Simulation summary

Li3PO4 (space group I-42m)
functional: DFT (LDA)
volume: 9 Å³/atom
expt.: Li3PO4 (Pnma): volume 9.89 Å³/atom (diffraction)

tetragonal gadolinium copper manganese germanide (GdCuMnGe$_{2}$) (space group I$\bar{4}$m2), ε$_{biax}$ = -1.2% in the (100) plane
functional: DFT (r2SCAN)
volume: 17 Å³/atom

NaLi2AcP2 (space group P-3m1)
functional: PET-OMat-S+D3(BJ) (machine-learned potential)
volume: 19 Å³/atom

W2S3Se (space group Imm2)
functional: DFT (PBEsol)
volume: 18 Å³/atom

GeO (space group Fm-3m)
functional: MACE-MPA-0 (machine-learned potential)
volume: 14 Å³/atom

tetragonal F (space group I4/m), pressurized to 1 GPa
functional: HSE06+D3(BJ)
volume: 16 Å³/atom

rhombohedral Ga$_{2}$AlB$_{2}$Sb$_{5}$ (space group R3m)
functional: rVV10
volume: 26 Å³/atom

orthorhombic intermetallic ZrCu$_{2}$Ni$_{2}$Ga (space group Imm2)
functional: SOGGA
volume: 13 Å³/atom

orthorhombic intermetallic ZrRhPdAu (space group Pmmm)
functional: r2SCAN+SOC
volume: 16 Å³/atom

Mo4N3 (space group I4/mmm)
functional: r2SCAN+SOC
volume: 11 Å³/atom

hexagonal intermetallic Pt$_{5}$In (space group P$\bar{6}$2m)
functional: DFT (r2SCAN)
volume: 16 Å³/atom

dhcp Pd, uniaxial strain ∥ [11$\bar{2}$0]: -1.6%
functional: MEAM (force field)
volume: 15 Å³/atom
expt.: unstrained Pd (Fm-3m): volume 14.75 Å³/atom (diffraction)

hexagonal intermetallic TaAu$_{3}$ (space group P$\bar{6}$m2)
functional: HSE12s
volume: 18 Å³/atom

orthorhombic ordered SnSe$_{0.5}$Te$_{0.5}$ (space group Pmmn)
functional: DFT (LDA)
volume: 29 Å³/atom

cubic zinc oxide (ZnO) (space group F$\bar{4}$3m), uniaxial strain ∥ [110]: -2.4%
functional: optB86b-vdW
volume: 12 Å³/atom
expt.: unstrained ZnO (P63mc): volume 11.90 Å³/atom (293 K, diffraction)

cubic cesium lithium antimonide (Cs$_{2}$LiSb) (space group F$\bar{4}$3m)
functional: optB88-vdW
volume: 38 Å³/atom